{"formula": "La6Sn2C", "sg": "Fm-3m, no. 225", "xc": "the learned potential PET-MAD, at its own relaxed structure and not DFT's", "V0 (MLIP-relaxed structure) [Å³ per atom]": 29.88, "formation energy from a machine learning potential at its own optimized geometries [eV/atom]": -0.548, "energy relative to competing phases from a machine-learning potential at its own optimized geometries [meV atom⁻¹]": 26}
{"formula": "La2YNiO6", "sg": "Cmc2_1, no. 36", "xc": "the learned potential PET-OMATPES, at its own relaxed structure and not DFT's", "V0 (MLIP-relaxed structure) [Å³ per atom]": 14.81, "formation energy from a machine learning potential at its own optimized geometries [eV/atom]": -3.058, "energy relative to competing phases from a machine-learning potential at its own optimized geometries [meV atom⁻¹]": 86}
{"formula": "AlZrTe", "sg": "P4/nmm, no. 129", "xc": "the learned potential PET-MAD, at its own relaxed structure and not DFT's", "V0 (MLIP-relaxed structure) [Å³ per atom]": 22.39, "formation energy from a machine learning potential at its own optimized geometries [eV/atom]": -0.752, "energy relative to competing phases from a machine-learning potential at its own optimized geometries [meV atom⁻¹]": 100}
{"formula": "LiV2O5", "sg": "P4/nmm", "xc": "the learned potential PET-OMATPES, at its own relaxed structure and not DFT's", "V0 (MLIP-relaxed structure) [Å³ per atom]": 13.18, "formation energy from a machine learning potential at its own optimized geometries [eV/atom]": -2.479, "energy relative to competing phases from a machine-learning potential at its own optimized geometries [meV atom⁻¹]": 58, "experiment": "LiV2O5 (Cmcm): volume = 12.53 Å³/atom (diffraction)"}
{"formula": "Lu6Mg8Ni9Zn6", "sg": "Fm-3m, no. 225", "xc": "the learned potential PET-OMATPES, at its own relaxed structure and not DFT's", "V0 (MLIP-relaxed structure) [Å³ per atom]": 16.34, "formation energy from a machine learning potential at its own optimized geometries [eV/atom]": -0.287, "energy relative to competing phases from a machine-learning potential at its own optimized geometries [meV atom⁻¹]": 65}
{"formula": "Th4Ni3Ir", "sg": "Pmn2_1, no. 31", "xc": "the learned potential PET-OMATPES, at its own relaxed structure and not DFT's", "V0 (MLIP-relaxed structure) [Å³ per atom]": 22.05, "formation energy from a machine learning potential at its own optimized geometries [eV/atom]": -0.570, "energy relative to competing phases from a machine-learning potential at its own optimized geometries [meV atom⁻¹]": 15}
{"formula": "ThMgAl2", "sg": "Cmcm, no. 63", "xc": "the learned potential PET-MAD, at its own relaxed structure and not DFT's", "V0 (MLIP-relaxed structure) [Å³ per atom]": 22.83, "formation energy from a machine learning potential at its own optimized geometries [eV/atom]": -0.244, "energy relative to competing phases from a machine-learning potential at its own optimized geometries [meV atom⁻¹]": 100}
{"formula": "U3Ni12Ir8B6", "sg": "Fm-3m", "xc": "the learned potential PET-OMATPES, at its own relaxed structure and not DFT's", "V0 (MLIP-relaxed structure) [Å³ per atom]": 12.04, "formation energy from a machine learning potential at its own optimized geometries [eV/atom]": -0.344, "energy relative to competing phases from a machine-learning potential at its own optimized geometries [meV atom⁻¹]": 108}
{"formula": "Tl2NiSbO5", "sg": "P1, no. 1", "xc": "the learned potential PET-OMATPES, at its own relaxed structure and not DFT's", "V0 (MLIP-relaxed structure) [Å³ per atom]": 16.08, "formation energy from a machine learning potential at its own optimized geometries [eV/atom]": -1.149, "energy relative to competing phases from a machine-learning potential at its own optimized geometries [meV atom⁻¹]": 57}
{"formula": "BaRh4Ge4", "sg": "Cmmm, no. 65", "xc": "the learned potential PET-MAD, at its own relaxed structure and not DFT's", "V0 (MLIP-relaxed structure) [Å³ per atom]": 21.87, "formation energy from a machine learning potential at its own optimized geometries [eV/atom]": -0.570, "energy relative to competing phases from a machine-learning potential at its own optimized geometries [meV atom⁻¹]": 149}
{"formula": "Ca2LaNiO5", "sg": "P4/mbm, no. 127", "xc": "the learned potential PET-OMATPES, at its own relaxed structure and not DFT's", "V0 (MLIP-relaxed structure) [Å³ per atom]": 12.52, "formation energy from a machine learning potential at its own optimized geometries [eV/atom]": -2.690, "energy relative to competing phases from a machine-learning potential at its own optimized geometries [meV atom⁻¹]": 118}
{"formula": "Na3Co5O10", "sg": "Cm, no. 8", "xc": "the learned potential PET-OMATPES, at its own relaxed structure and not DFT's", "V0 (MLIP-relaxed structure) [Å³ per atom]": 10.27, "formation energy from a machine learning potential at its own optimized geometries [eV/atom]": -1.456, "energy relative to competing phases from a machine-learning potential at its own optimized geometries [meV atom⁻¹]": 11}
{"formula": "Dy2RhZn", "sg": "Fm-3m", "xc": "the learned potential PET-OMat, at its own relaxed structure and not DFT's", "V0 (MLIP-relaxed structure) [Å³ per atom]": 21.20, "formation energy from a machine learning potential at its own optimized geometries [eV/atom]": -0.600, "energy relative to competing phases from a machine-learning potential at its own optimized geometries [meV atom⁻¹]": 25}
{"formula": "NiIn2GaO6", "sg": "P-6m2, no. 187", "xc": "the learned potential PET-OMATPES, at its own relaxed structure and not DFT's", "V0 (MLIP-relaxed structure) [Å³ per atom]": 11.34, "formation energy from a machine learning potential at its own optimized geometries [eV/atom]": -1.652, "energy relative to competing phases from a machine-learning potential at its own optimized geometries [meV atom⁻¹]": 45}
{"formula": "SrCo2PtO6", "sg": "P-31c", "xc": "the learned potential PET-OMATPES, at its own relaxed structure and not DFT's", "V0 (MLIP-relaxed structure) [Å³ per atom]": 12.91, "formation energy from a machine learning potential at its own optimized geometries [eV/atom]": -1.526, "energy relative to competing phases from a machine-learning potential at its own optimized geometries [meV atom⁻¹]": -34}
{"formula": "V2CO5", "sg": "C2/c, no. 15", "xc": "the learned potential PET-OMATPES, at its own relaxed structure and not DFT's", "V0 (MLIP-relaxed structure) [Å³ per atom]": 9.79, "formation energy from a machine learning potential at its own optimized geometries [eV/atom]": -2.149, "energy relative to competing phases from a machine-learning potential at its own optimized geometries [meV atom⁻¹]": 29}